{"formula": "Hf2N2BrI", "sg": "Pmm2", "xc": "r2SCAN+D3(BJ)", "remark": "without LO-TO splitting", "top optical phonon [cm⁻¹]": 688}
{"formula": "V6C3B", "sg": "R3", "xc": "PET-OMAD-S (machine-learned potential)", "remark": "without LO-TO splitting", "top optical phonon [cm⁻¹]": 741}
{"formula": "Ti6Sb2O", "sg": "C2/m", "xc": "PBEsol", "remark": "without LO-TO splitting", "top optical phonon [cm⁻¹]": 466}
{"formula": "CoCd6", "sg": "R-3", "xc": "r²SCAN", "remark": "doubtful: the cell isn't fully relaxed; without LO-TO splitting", "top optical phonon [cm⁻¹]": 148}
{"formula": "AlIn5N3As3", "sg": "P3m1", "xc": "PET-OMAD-S (machine-learned potential)", "remark": "without LO-TO splitting", "top optical phonon [cm⁻¹]": 651}
{"formula": "C12H36Cl12O6S6Tc3", "sg": "P-1", "xc": "r2SCAN+rVV10", "remark": "without LO-TO splitting", "top optical phonon [cm⁻¹]": 3168}
{"formula": "NiCo4", "sg": "I4/mmm", "xc": "PET-OMat-S (machine-learned potential)", "remark": "without LO-TO splitting", "top optical phonon [cm⁻¹]": 256}
{"formula": "AlAu3Sr2Si4", "sg": "P-4m2", "xc": "SevenNet-l3i5 (machine-learned potential)", "remark": "without LO-TO splitting", "top optical phonon [cm⁻¹]": 300}
{"formula": "TaTi5Pt2", "sg": "P-4m2", "xc": "PBEsol", "remark": "without LO-TO splitting", "top optical phonon [cm⁻¹]": 326}
{"formula": "Ni8CuAg", "sg": "P4/m", "xc": "MACE-MPA-0 (machine-learned potential)", "remark": "without LO-TO splitting", "top optical phonon [cm⁻¹]": 250}
{"formula": "NiRu2Ti", "sg": "P4/mmm", "xc": "PBEsol", "remark": "without LO-TO splitting", "top optical phonon [cm⁻¹]": 267}
{"formula": "Al7P6Sb", "sg": "R3m", "xc": "PET-OMat-S (machine-learned potential)", "remark": "without LO-TO splitting", "top optical phonon [cm⁻¹]": 457}
{"formula": "Al2NiRu", "sg": "P4/mmm", "xc": "SevenNet-0 (machine-learned potential)", "remark": "without LO-TO splitting", "top optical phonon [cm⁻¹]": 394}
{"formula": "Al4Cu3Ru", "sg": "Cmmm", "xc": "MACE-MPA-0 (machine-learned potential)", "remark": "without LO-TO splitting", "top optical phonon [cm⁻¹]": 354}
{"formula": "Sn2CuNiPd4", "sg": "Pmmm", "case": "+4.5% [010]/[001] shear strain", "xc": "PBEsol", "remark": "without LO-TO splitting", "top optical phonon [cm⁻¹]": 229}
{"formula": "Ti2Mn2Pd2AlGe", "sg": "P-4m2", "xc": "PET-OMat-S (machine-learned potential)", "remark": "without LO-TO splitting", "top optical phonon [cm⁻¹]": 333}
{"formula": "Ni2CoTa", "sg": "P4/mmm", "xc": "PBEsol", "remark": "without LO-TO splitting", "top optical phonon [cm⁻¹]": 265}
{"formula": "Mo2Ta4C3", "sg": "P3m1", "xc": "PET-OMat-S (machine-learned potential)", "remark": "without LO-TO splitting", "top optical phonon [cm⁻¹]": 652}
{"formula": "Ag4Mo", "sg": "I4/mmm", "xc": "PET-MAD-S 1.6 (machine-learned potential)", "remark": "without LO-TO splitting", "top optical phonon [cm⁻¹]": 184}
{"formula": "α-niobium(IV) oxide", "sg": "I4_1/a", "case": "(001) in-plane biaxial strain of +0.5%", "xc": "MACE-MPA-0 (machine-learned potential)", "remark": "without LO-TO splitting", "top optical phonon [cm⁻¹]": 616}
{"formula": "ZrBiLaPbO6", "sg": "R3", "xc": "SevenNet-0 (machine-learned potential)", "remark": "without LO-TO splitting", "top optical phonon [cm⁻¹]": 580}
{"formula": "C7H4Br2Se", "sg": "P2_1/m", "xc": "rVV10", "remark": "without LO-TO splitting", "top optical phonon [cm⁻¹]": 3117}
{"formula": "PtIn4", "sg": "Im-3m", "xc": "HSE06", "remark": "without LO-TO splitting", "top optical phonon [cm⁻¹]": 194}
{"formula": "TiTa2W8", "sg": "C2/m", "xc": "PBEsol", "remark": "without LO-TO splitting", "top optical phonon [cm⁻¹]": 298}
{"formula": "Sr2CuF8", "sg": "C2/m", "xc": "SevenNet-0 (machine-learned potential)", "remark": "without LO-TO splitting", "top optical phonon [cm⁻¹]": 495}
{"formula": "Sn2AgNiPd4", "sg": "Pmmm", "xc": "PBEsol", "remark": "without LO-TO splitting", "top optical phonon [cm⁻¹]": 209}
{"formula": "VCu2AgSe4", "sg": "P-42m", "xc": "MACE-MPA-0 (machine-learned potential)", "remark": "without LO-TO splitting", "top optical phonon [cm⁻¹]": 303}
{"formula": "LuHI2", "sg": "P6_3/mmc", "xc": "vdW-DF", "remark": "without LO-TO splitting", "top optical phonon [cm⁻¹]": 893}
{"formula": "Na4TlCl5", "sg": "Immm", "xc": "PET-OMAD-S+D3(BJ) (machine-learned potential)", "remark": "without LO-TO splitting", "top optical phonon [cm⁻¹]": 234}
{"formula": "Cd4Te3S", "sg": "Pm-3m", "xc": "optB88-vdW", "remark": "without LO-TO splitting", "top optical phonon [cm⁻¹]": 135}
{"formula": "tausonite (strontium titanium oxide)", "case": "(111) in-plane biaxial strain of +2.4%", "xc": "PBEsol", "remark": "without LO-TO splitting", "top optical phonon [cm⁻¹]": 511, "measured": "unstrained SrTiO3 (cubic perovskite, Pm-3m): highest zone-centre phonon = 546 cm⁻¹ (earlier experimental reports)"}
{"formula": "LaAu4Ag", "sg": "F-43m", "xc": "HSE06", "remark": "without LO-TO splitting", "top optical phonon [cm⁻¹]": 201}